According to PET-OMAD-S (machine-learned potential), Ge₁₃C (space group I4̄m2) has a mean atomic volume of 20.9 A^3/atom.

According to MACE-MPA-0 (machine-learned potential), ScPdAg₄ (space group F4̄3m) (remark: without LO-TO splitting) has a highest-frequency Γ mode without LO–TO splitting of 268 1/cm.

According to PET-OMAD-S+D3(BJ) (machine-learned potential), HgGaAlSe₄ (space group I4̄) has a ΔHf of -0.53 eV atom⁻¹.

According to r²SCAN, BaSi₆N₈O (space group Imm2) has a cell parameter a of 8.120 Å, a unit cell dimension b of 9.716 Å, a unit-cell parameter c of 4.840 Å, a calculated density of 3.773 g cm⁻³, a mean nearest-neighbour (NN) spacing of 1.749 Å and a minimum first-shell distance around Ba of 2.808 Å. Measurements on it find a = 8.105, b = 9.678, c = 4.837 Å (single crystal, single-crystal X-ray diffraction, on the paper's own axes).

At the r2SCAN+rVV10 level, Mg₂LaNbO₆ (space group R3) shows a mean atomic volume of 11.9 A^3/atom.

According to GGA-PBEsol, Cu (space group Fm-3m) has a mean atomic volume of 11.3 A^3/atom. In experiments on it, the volume is 11.81 Å³/atom (diffraction).

At the GGA-PBEsol level, Hf₂Nb₂Zn (space group I4/mmm) shows a cell parameter a of 3.324 Å, a unit-cell parameter c of 16.53 Å, a calculated density of 11.06 g cm⁻³, a mean nearest-neighbour (NN) spacing of 2.829 Å and an average distance from Zn to its 14 nearest neighbors of 3.069 Å.

According to GGA-PBEsol, Zn₂HfO₄ (space group Imma) has a harmonic average of the effective mass of holes over crystal directions of 1.437 m_e, a G_VRH of 57.82 GPa, a polycrystalline Young's modulus (Hill) of 154.6 GPa, a VRH Poisson's ratio of 0.337 and a vL (polycrystal) of 5.565 km s⁻¹.

According to GGA-PBEsol, Ru₂Al₃ (space group I4/mmm) (-1.5% biaxial strain in the (110) plane) has a min. optical phonon freq. at Γ (imag. as negative) of 142.7 1/cm.

According to HSE, Ir₂AuZn₄ (space group Cmmm) has a density of states within about 0.2 eV of the Fermi energy of 0.232 states/eV per atom.

According to r²SCAN, CsAlS₂ (space group Ama2) has a calculated density of 2.675 g cm⁻³, a mean nearest-neighbour (NN) spacing of 2.579 Å, a cell parameter a of 5.843 Å, a unit cell dimension b of 12.72 Å, a unit-cell parameter c of 7.484 Å and a ⟨dNN⟩ (S site, 2-fold coordination) of 2.257 Å.

According to DSH, Cs₄Pt₂S₂TeSe (space group Cm) has a calculated bandgap energy of 2.87 eV.

At the r²SCAN level, VRuGe (space group P6̄m2) shows a density of states within about 0.2 eV of the Fermi energy of 0.687 states/eV per atom, a mean Fermi velocity ⟨vF⟩ of 4.253 10⁵ m/s, a direction-averaged ωp of 5.198 eV, an in-plane Drude plasma frequency of 4.619 eV, a Drude ħω_p (c-axis component) of 6.197 eV and a mean ρ0 × λ over crystal directions of 8.943 10⁻¹⁶ Ω m².

At the DD-PBE0 level, Ga2In2AlN5 (space group R-3m) shows a calculated bandgap energy of 2.11 eV.

At the GFN1-xTB (tight binding) level, ordered Sn₀.₂₅Si₀.₅Ge₀.₂₅ (space group Cm) shows a mean atomic volume of 24.8 A^3/atom.

According to LDA, Ca2Ir (space group Fm-3m) has a ΔHf of -0.18 eV atom⁻¹.